DFT results

When Fe7NiN2 (Amm2) is calculated with r2SCAN meta-GGA, the average volume per atom is 10.6 Å^3/atom.
When MnSn2O6 (P42/mnm) is calculated with GGA-PBE, the average volume per atom is 11.5 Å^3/atom.
When Pb₅Rh₃Cs (P6/mmm) is calculated with r2SCAN meta-GGA, the crystallographic density D_x is 9.14 g cm⁻³, the energy relative to the most stable decomposition products is 15 meV per atom, the E_coh per atom is 3.65 eV/atom and the DOS at the Fermi level is 0.66 per eV per atom.
When Tl4PbTe3 (I4/mcm) is calculated with r²SCAN+rVV10, the average volume per atom is 32.3 Å^3/atom. When it is measured, the volume is 31.96 Å³/atom (diffraction).
When CaFrI₃ (Pnma) is calculated with r²SCAN+rVV10, the average volume per atom is 45.4 Å^3/atom.
We ran r2SCAN meta-GGA on Zn₂RhNi (Fm-3m) and found that its compression modulus is 184 GPa.
When zircon-type lutetium orthophosphate is calculated with G0W0@r²SCAN, the smallest direct quasiparticle gap from G0W0 on top of r2SCAN is 9.22 eV and the energy difference between the lowest direct and fundamental quasiparticle gaps (G₀W₀, r²SCAN starting point) is 0.00 eV. Experiment gives LuPO4 (I41/amd) an optical gap of 8.6 eV (host exciton creation energy).
We ran rev-vdW-DF2 on vacancy-ordered double perovskite cesium titanium(IV) iodide and found that its ΔH_f is -1.17 eV/atom.